Calculated properties

[DFT (PBEsol)] VGaO3 in No. 148: ΔEf = -2.07 eV per atom
[DFT (r2SCAN)] Ru2N in No. 194: ΔEf = 0.37 eV per atom
[GAM] Ba2CaSnSe4 in P2/m (remark: doubtful): orientationally averaged effective hole mass (harmonic average) = 0.603 m_0
[hybrid DFT (HSE06)] In2AlAs2Sb in No. 156: Voigt–Reuss–Hill shear modulus = 30.04 GPa, Hill Young's modulus EH = 76.39 GPa, elastic stiffness coefficient c11 = 98.86 GPa, elastic stiffness coefficient c12 = 35.05 GPa, elastic stiffness coefficient c13 = 30.57 GPa, elastic stiffness coefficient c33 = 112.0 GPa
[DFT (r2SCAN)] CdIn2S2Se2 in No. 5: ΔEf = -0.76 eV per atom
[DFT (r2SCAN)] NbRu in Cmmm: lattice parameter a = 6.136 angstrom, cell parameter along the b axis = 6.778 angstrom, lattice parameter c = 3.034 angstrom, ρ_calc = 10.21 g/cm³, mean distance to the closest neighbouring atom = 2.706 angstrom, mean nearest-neighbour (NN) distance of niobium for a coordination number of 14 = 2.928 angstrom
[PET-OMAD-S+D3(BJ) (machine-learned potential)] CClN in No. 59, under 1.5 GPa: atomic volume = 16.6 Å3/atom [expt.: CClN (Pmmn) at ambient pressure: volume = 21.63 Å³/atom (diffraction)]
[DFT (r2SCAN)] CsKTa2O6 in Fm-3m (remark: doubtful: the cell and its end members may not have kept one structure): enthalpy of mixing ΔH_mix from the Pm-3m end members KTaO3 and CsTaO3 = 16.32 meV per atom
[HISS] BaSrCdSb2 in No. 36: atomic volume = 35.6 Å3/atom
[DFT (PBEsol)] 4H-carborundum in No. 186, -3.6% equibiaxial strain in (0001): atomic volume = 9.7 Å3/atom [expt.: unstrained SiC (R3m): volume = 10.33 Å³/atom (diffraction)]
[r²SCAN+D3(BJ)-ATM] ScAl4P3Se3 in No. 25: wavenumber of the lowest-lying optical phonon at the Brillouin zone centre (negative if imaginary) = 45.29 cm-1
[DFT (r2SCAN)] ZrRh2Pd in No. 123: phonon-limited in-plane resistivity ρab at 300 K = 15.01 micro-ohm cm, phonon-limited resistivity along the c axis at 300 K = 14.99 micro-ohm cm, electron-phonon interaction constant lambda = 0.368, electron mean free path at 300 K = 6.477 nm
[hybrid DFT (HSE06)] Nb10MnRe in I4/mmm: atomic volume = 16.9 Å3/atom
[SevenNet-l3i5 (machine-learned potential)] GaPOTeSe2 in No. 1 (remark: without LO-TO splitting): highest-frequency Γ mode without LO–TO splitting = 873 cm-1
[rVV10] CuCl3 in No. 12: atomic volume = 21.9 Å3/atom
[HSE12s+SOC] cubic perovskite BaMoO3, -1% [111] uniaxial strain: atomic volume = 12.8 Å3/atom
[DFT (r2SCAN)] AgAl5 in No. 47: lattice parameter a = 2.839 angstrom, cell parameter along the b axis = 3.990 angstrom, lattice parameter c = 8.565 angstrom, ρ_calc = 4.155 g/cm³, mean distance to the closest neighbouring atom = 2.827 angstrom
[DFT (LDA)] LiNa2BN2 in No. 139 (remark: without LO-TO splitting): highest-frequency Γ mode without LO–TO splitting = 1748 cm-1
[DFT (PBEsol)] AlB2-type hafnium diboride: phonon-limited in-plane resistivity ρab at 300 K = 4.430 micro-ohm cm, phonon-limited resistivity along the c axis at 300 K = 5.500 micro-ohm cm, electron-phonon interaction constant lambda = 0.122, electron mean free path at 300 K = 48.56 nm [expt.: resistivity = 10 μΩ cm, resistivity = 8.8 μΩ cm (293 K)]
[hybrid DFT (HSE06)] KGaGe in No. 194: calculated Eg^dir = 0.914 eV
[DFT (PBEsol)] ordered AlSb0.6As0.4 in No. 8, +1.5% equibiaxial strain in (001): calculated energy band gap = 1.02 eV
[LAK] Sn2Cd2SSe3 in No. 160 (remark: doubtful: it includes the strain energy of another functional's geometry): ΔEf = -0.48 eV per atom
[DFT (r2SCAN)] HfPdNi2Ge2 in No. 99, +3% equibiaxial strain in (001): lattice parameter a = 3.874 angstrom, lattice parameter c = 5.991 angstrom, ρ_calc = 10.11 g/cm³, mean distance to the closest neighbouring atom = 2.451 angstrom, shortest Pd–neighbor distance in the first coordination shell = 2.502 angstrom, largest Pd–ligand distance in the first coordination shell = 3.367 angstrom
[PET-MAD-S 1.6+D3(BJ) (machine-learned potential)] magnesium monosulfide in No. 136, +2% equibiaxial strain in (110): orientation-averaged phonon thermal conductivity at 300 K = 20.43 W/(m·K), lattice thermal conductivity κ⊥ (normal to c) at 300 K = 17.80 W/(m·K), κph ∥ c at 300 K = 25.70 W/(m·K), κl,avg (300 K, no isotope scattering) = 21.15 W/(m·K)